Calculated properties

Q: What does HSE06 give for the (100) surface of SnI2 (C2/m) (ending in half a plane of Sn over I, from the bulk band edges)?
A: The E_vac − E_VBM is 5.55 eV.
When SnI2 (C2/m) is measured, the ionisation energy is 5.64 eV (film, UPS).